First-principles data

r²SCAN+rVV10 gives Ag2MgI4 (I-4) a volume per atom of 36.0 Å³/atom.
r²SCAN+U gives CuIn11W12O48 (C2/m) a volume per atom of 12.0 Å³/atom.
r²SCAN+rVV10 gives BaLa4Y3Sb3Te5 (P4/mmm) a volume per atom of 33.3 Å³/atom.
r2SCAN predicts that HfCoSi (Pnma) has a volume per atom of 14.3 Å³/atom.
r²SCAN+U gives VBO4 (I-4) a volume per atom of 13.9 Å³/atom.
r2SCAN gives La3SbSe3 (R3c) a volume per atom of 28.5 Å³/atom.
r2SCAN predicts that KCuCO3 (Ibca) has a volume per atom of 13.4 Å³/atom.
r²SCAN+D4 gives Bi(OH)2F (P21/m) a volume per atom of 10.7 Å³/atom.
r²SCAN+rVV10 predicts that Ba3Zr2S7 (Pnma) has a volume per atom of 26.4 Å³/atom. When Ba3Zr2S7 (I4/mmm) is measured, the volume is 26.55 Å³/atom (295 K, diffraction).
r2SCAN predicts that ZrMo2C3 (P63/mmc) has a volume per atom of 11.1 Å³/atom.
r2SCAN predicts that KPd2As2 (Pnma) has a volume per atom of 21.4 Å³/atom.
r2SCAN predicts that Y4Sc3S8 (R-3m) has a volume per atom of 20.7 Å³/atom.
r²SCAN+rVV10 gives WMoO6 (P21/c) a volume per atom of 12.2 Å³/atom.
r²SCAN+rVV10 gives K2SrCu2Ge2Se6 (C2) a volume per atom of 27.8 Å³/atom.
HSE06 gives SnSi2O5 (Pnna) a volume per atom of 14.0 Å³/atom.
r²SCAN+rVV10 predicts that GdHg15Be4AsSe19 (P1) has a volume per atom of 25.7 Å³/atom.